First-principles data

formula	space group	system	method	remark	result	observed
ReMn5Pt2	#38	-	SCAN	doubtful	density of states within about 0.2 eV of the Fermi level 0.453 states/eV per atom	-
NbTe2	-	sheet	PBEsol	-	formation energy -0.40 eV/atom	-
InGaPAs	P3m1	-	PBE+D3	-	volume 24.8 Å³/atom	-
In3GaAlSb5	#8	biaxial ε_∥ = -1.5%, (100) plane	PBE	-	lattice constant a 15.18 Å; lattice constant b 4.513 Å; lattice constant c 11.02 Å; density 5.260 g/cm³; mean distance to the nearest neighbour 2.730 Å; shortest distance from Ga to its first shell of neighbours 2.668 Å	-
L21 AuAgZn2	-	biaxial ε_∥ = +0.8%, (001) plane	PBE	without LO-TO splitting	highest zone-center phonon frequency 159 cm-1	-
SbB5P6	#189	at 2 GPa	PBE+D3(BJ)	-	volume 15.6 Å³/atom	-
IrSTe	#8	-	PBEsol	-	formation energy -0.30 eV/atom	-
MnCo3Pt2Pd2	Pmmm	-	PBEsol	-	formation energy -0.02 eV/atom	-
ZrW2MoSe8	P-6m2	-	PBE+D3(BJ)	-	density 7.884 g/cm³; mean distance to the nearest neighbour 2.572 Å; lattice constant a 3.366 Å; lattice constant c 25.47 Å; mean distance from the Zr site to its 6 nearest neighbours 2.639 Å	-
CdGa2S4	#227	-	optB88-vdW	-	volume 21.0 Å³/atom	CdGa2S4 (I-4): volume 22.37 Å³/atom (diffraction)
ZrSn3S8	-	sheet, +1.5% uniaxial strain in its plane, at right angles to a shortest lattice vector	LDA	doubtful: the differences between the cells may be largely numerical noise or rounding	mean electron effective mass 0.38 m_e	-
TiSi2-type TiGe2	-	-	PBEsol	-	volume 15.5 Å³/atom	volume 15.97 Å³/atom (diffraction)
CdZnIn4O8	F-43m	-	PBE	doubtful: it includes the strain energy of another functional's geometry	formation energy -1.45 eV/atom	-
WSSe	-	sheet, +3% uniaxial strain in its plane, at right angles to a shortest lattice vector	GFN1-xTB (tight binding)	doubtful	hole mass (harmonic mean over directions) 0.736 m_e	-
MoSSe	#187	biaxial ε_∥ = +2%, (0001) plane	GFN1-xTB (tight binding)	doubtful: it relaxed to a cell whose proportions differ from the given one's by over 8%; without LO-TO splitting	highest zone-center phonon frequency 377 cm-1	MoSSe (P3m1): highest zone-centre phonon 442 cm⁻¹ (film, 1 layer, 10 K, Raman)
SnSi5C6	Pm	-	PBE	doubtful	hole mass (harmonic mean over directions) 0.561 m_e	-